Computed values

[vdW-DF-cx] CaNO2Ta (Pmc21, orthorhombic): a-axis lattice constant = 7.776 Å, b = 5.541 Å, c lattice constant = 5.657 Å
[revTPSS] B2 OsTi: a-axis lattice constant = 3.067 Å [experimental value: a = 3.07 Å (CsCl type)]
[r²SCAN+D3] EuMg2Sb2 (P-3m1): a-axis lattice constant = 4.672 Å, c lattice constant = 7.641 Å [experimental value: a = 4.653, c = 7.667 Å (trigonal CaAl2Si2-type, single crystal, 6.6 K, single-crystal neutron diffraction)]
[HSE06+D3] Ag2In2GeSe6 (Cc): a-axis lattice constant = 12.612 Å, b = 7.419 Å, c lattice constant = 12.555 Å, unit-cell angle β = 109.85 degrees [experimental value: a = 12.692, b = 7.492, c = 12.644 Å (on the paper's own axes)]
[revPBE+D3] monoclinic O49W18: a-axis lattice constant = 14.131 Å, b = 3.805 Å, c lattice constant = 17.809 Å, unit-cell angle β = 110.61 degrees [experimental value: a = 18.334, b = 3.786, c = 14.044 Å (diffraction structure determination, on the paper's own axes)]
[PBE+D3] beta-Ag2Te (P21/c): a-axis lattice constant = 7.933 Å, b = 4.399 Å, c lattice constant = 9.035 Å, unit-cell angle β = 122.96 degrees [experimental value: a = 8.162, b = 4.467, c = 8.973 Å (monoclinic beta phase, P21/c setting, on the paper's own axes)]
[vdW-DF2] CrF2 (P21/c): a-axis lattice constant = 3.692 Å, b = 4.768 Å, c lattice constant = 5.607 Å, unit-cell angle β = 121.18 degrees [experimental value: a = 3.513, b = 4.713, c = 5.565 Å (293 K, powder XRD, on the paper's own axes)]
[r2SCAN] Ag3Ba4Ge20 (Pm-3n, cubic): a-axis lattice constant = 10.876 Å [experimental value: a = 10.847 Å (clathrate type I, 298 K)]
[AM05] K3Nb2AsSe11 (Cc): a-axis lattice constant = 14.970 Å, b = 13.352 Å, c lattice constant = 9.881 Å, unit-cell angle β = 98.20 degrees
[OFR2] zinc-blende CuI: a-axis lattice constant = 5.947 Å [experimental value: a = 6.044 Å (neutron diffraction)]
[PBEsol] cubic Hf3N4 (I-43d, cubic): a-axis lattice constant = 6.651 Å [experimental value: a = 6.701 Å (powder X-ray diffraction)]
[revPBE] Cd2SnO4 (Pbam): a-axis lattice constant = 5.687 Å, b = 10.205 Å, c lattice constant = 3.261 Å [experimental value: a = 5.546, b = 9.888, c = 3.193 Å (diffraction, on the paper's own axes)]
[r²SCANh] Au2K2S4Sn (P-1, triclinic): a-axis lattice constant = 7.372 Å, b = 8.255 Å, c lattice constant = 9.208 Å, unit cell angle ∠(b, c) = 72.11 degrees, unit-cell angle β = 82.44 degrees, unit-cell parameter γ = 68.62 degrees
[vdW-DF2] Yb2CdS4 (Fd-3m): a-axis lattice constant = 11.456 Å [experimental value: a = 11.04 Å (spinel)]
[revTPSS] Y5Si3 (P63/mcm): a-axis lattice constant = 8.425 Å, c lattice constant = 6.324 Å [experimental value: a = 8.429, c = 6.352 Å (Mn5Si3 type)]
[OFR2] full-Heusler Ru2SiTi: a-axis lattice constant = 5.945 Å [experimental value: a = 5.96 Å (L2_1, powder, XRD Rietveld refinement)]
[BLYP] monoclinic O3Sm2: a-axis lattice constant = 14.639 Å, b = 3.655 Å, c lattice constant = 9.010 Å, unit-cell angle β = 100.53 degrees [experimental value: a = 14.16, b = 3.621, c = 8.84 Å (powder X-ray diffraction, on the paper's own axes)]
[revPBE] NdB6 (Pm-3m): a-axis lattice constant = 4.156 Å [experimental value: a = 4.126 Å (CaB6 type, single crystal, X-ray diffraction)]
[PBEsol] CrCs2O4 (Pnma, orthorhombic): a-axis lattice constant = 8.379 Å, b = 6.216 Å, c lattice constant = 11.132 Å [experimental value: a = 8.363, b = 6.226, c = 11.135 Å (diffraction, on the paper's own axes)]
[BEEF-vdW] Cs2Hg6S7 (P42nm, tetragonal): a-axis lattice constant = 14.496 Å, c lattice constant = 4.301 Å [experimental value: a = 13.958, c = 4.159 Å (tetragonal)]
[RPBE] BiCdClO2 (P21/m, monoclinic) (remark: it relaxed far from the starting structure): a-axis lattice constant = 6.831 Å, b = 4.315 Å, c lattice constant = 7.763 Å, unit-cell angle β = 89.72 degrees [experimental value: a = 7.588, b = 4.14, c = 6.059 Å (293 K, powder X-ray diffraction, on the paper's own axes)]
[revTPSS] orthorhombic GeS2 (Fdd2, orthorhombic) (remark: it relaxed far from the starting structure): a-axis lattice constant = 10.888 Å, b = 22.764 Å, c lattice constant = 8.384 Å [experimental value: a = 11.66, b = 22.34, c = 6.86 Å (diffraction, on the paper's own axes)]
[optB86b-vdW] KH3Se2O6 (Pbcn): a-axis lattice constant = 15.986 Å, b = 6.163 Å, c lattice constant = 6.304 Å
[vdW-DF-cx] pyrite FeS2 (Pa-3, cubic): a-axis lattice constant = 5.354 Å [experimental value: a = 5.38 Å (pyrite)]
[LAK] rhombohedral Sb (remark: it relaxed far from the starting structure): a-axis lattice constant = 4.351 Å, c lattice constant = 13.716 Å [experimental value: a = 4.31 Å (trigonal)]
[PBE+D3] B2 AlCo: a-axis lattice constant = 2.819 Å [experimental value: a = 2.855 Å (CsCl type)]
[RPBE] U3Si (I4/mcm): a-axis lattice constant = 6.045 Å, c lattice constant = 8.566 Å [experimental value: a = 6.033, c = 8.691 Å (tetragonal, X-ray diffraction)]
[BLYP] wurtzite SZn: a-axis lattice constant = 3.914 Å, c lattice constant = 6.422 Å [experimental value: a = 3.82, c = 6.25 Å (wurtzite)]
[vdW-DF2] orpiment (As2S3) (P21/c): a-axis lattice constant = 4.579 Å, b = 10.212 Å, c lattice constant = 12.669 Å, unit-cell angle β = 110.81 degrees [experimental value: a = 4.263, b = 9.606, c = 12.184 Å (monoclinic alpha (orpiment), 300 K, P21/c setting, synchrotron powder XRD, on the paper's own axes)]
[rev-vdW-DF2] Cr2O4Zn (Fd-3m, cubic): a-axis lattice constant = 8.329 Å [experimental value: a = 8.352 Å (zincochromite, spinel type)]
[BLYP] zircon-type LuO4P: a-axis lattice constant = 6.931 Å, c lattice constant = 6.050 Å [experimental value: a = 6.792, c = 5.954 Å (diffraction)]
[r²SCAN+D3] Li2Pt3B (P4332): a-axis lattice constant = 6.750 Å [experimental value: a = 6.755 Å]